DFT results

- CdZnGe2As4 (I-4), (101) surface: r²SCAN E_surf 0.63 J m-2
- ReIrAl3 (Cmcm, no. 63), (010)-oriented surface: RPBE RPBE adsorption energy of CO -0.67 eV
- Ba2ThTe4 (I-42d, no. 122): HSE calculated min. direct gap 1.75 eV, calculated band gap including spin-orbit coupling 1.56 eV
- Li3AgZn2In2Al2S10 (P1), (100) surface: r2SCAN+rVV10 E_surf 0.69 J m-2
- ScTi5N3 (C2/m), neutral N vacancy, N-rich: r²SCAN formation energy 4.62 eV
- Al2SbAs (P-4m2, no. 115): r2SCAN+rVV10 rigidity modulus 38 GPa, E-modulus 95 GPa
- CoNi2OsRh2IrPt3 (P4mm, no. 99): r²SCAN compression modulus 264 GPa
- Cs2Cu2MgI6 (P2_1/m, no. 11), (110)-oriented surface: r2SCAN+rVV10 E_surf 0.23 J m-2
- CuBe4CoO6 (P6_3/mmc, no. 194): r2SCAN+U compression modulus 216 GPa
- PrPt2 (Fd-3m, no. 227), (100)-oriented surface: RPBE RPBE adsorption energy of CH3 0.55 eV
- CsLa2Te2F3 (R-3m, no. 166): r²SCAN atomic volume 26.2 Å3/atom
- PdPtIn2 (Fm-3m, no. 225): r2SCAN+rVV10 atomic volume 17.3 Å3/atom
- Ba2LuZrHO5 (Pmma): r2SCAN, harmonic r2SCAN frequency of the lowest optical mode at Γ (negative values denote imaginary frequencies) 43 cm-1, highest q = 0 phonon frequency from the analytic part of the r2SCAN dynamical matrix 1635 cm-1, softest cell-doubling zone-boundary phonon in r2SCAN (imaginary frequencies given as negative) 48 cm-1, largest imaginary phonon frequency (r2SCAN, given as negative, 0 if none) 0 cm-1, maximum phonon frequency (r2SCAN) 1635 cm-1, mean vibrational frequency from the r²SCAN functional 324 cm-1
- Tl2MoO4 (C2, no. 5): r2SCAN+rVV10 D_calc 7.25 g/cm3, E_hull (compound itself excluded from the hull) -75 meV atom⁻¹, cohesive energy (E_coh) 4.84 eV atom⁻¹
- Sc2Zr3Si3 (P6_3/mcm, no. 193), (10-12)-oriented surface: r²SCAN E_surf 1.67 J m-2
- Sc2Hf3Pt3Cu2Sn5 (C2, no. 5), (010)-oriented surface: r²SCAN (remark: may be polar) E_surf 1.75 J m-2
- Ca3GeSe3S (P21): G₀W₀@r2SCAN (with r2SCAN's spin-orbit coupling added) smallest direct bandgap in single-shot GW (G₀W₀) with spin–orbit effects 2.03 eV, calculated minimum direct gap minus fundamental gap from G0W0 with spin-orbit coupling 0.02 eV
- Ti2Fe3Sb (P-3m1, no. 164): GGA-PBEsol D_calc 8.20 g/cm3, E_hull (compound itself excluded from the hull) 51 meV atom⁻¹, Fermi-level density of states 0.56 per eV per atom
- Cd3GaS4Cl (I-4): r2SCAN+rVV10 magnetization M 0.00 Bohr magnetons per atom
- ZnIn2GeN4 (I-4): r²SCAN atomic volume 13.3 Å3/atom
- perovskite KTaO3: HSE calculated min. direct gap 4.23 eV, calculated band gap including spin-orbit coupling 3.44 eV [experimental value: smallest direct gap = 4.15 eV (295 K, spectroscopic ellipsometry), band gap = 3.6 eV (perovskite)]
- V3WRe5Al (I4/mmm): r²SCAN magnetization M 0.00 Bohr magnetons per atom
- LaYO2(O2) (P2_1/m, no. 11): HSE calculated min. direct gap 5.48 eV
- ThOsAlH2 (P6_3/mmc, no. 194): r²SCAN E_form -0.53 eV atom⁻¹
- RbKNaTlF6 (P21): HSEsol atomic volume 17.8 Å3/atom
- Ba3BeO4 (R-3c, no. 167): an optimally tuned hybrid (PBE-based, with a spin-orbit correction) calculated difference between the minimum direct gap and the fundamental gap with the optimally tuned hybrid functional 0.07 eV
- FeVO4 (Cmcm, no. 63): HSE calculated min. direct gap 3.40 eV, D_calc 3.96 g/cm3, E_hull (compound itself excluded from the hull) 23 meV atom⁻¹ [experimental value: FeVO4 (P-1): optical gap = 2.1 eV, density = 3.68 g/cm³]
- MgHf12PbGe4C6 (P-6, no. 174): r²SCAN compression modulus 147 GPa
- BiHf15O32 (P1): HSE calculated band gap Eg 1.56 eV
- KBaSrLaTi4O12 (Pmm2, no. 25): HSE E_form -3.21 eV atom⁻¹
- PtAuSn2 (P-3m1): r2SCAN+rVV10 E_form -0.36 eV atom⁻¹
- AlZr2Se2 (I4/mmm): r2SCAN+rVV10 D_calc 6.04 g/cm3, E_hull (compound itself excluded from the hull) 329 meV atom⁻¹, cohesive energy (E_coh) 5.20 eV atom⁻¹, Fermi-level density of states 0.64 per eV per atom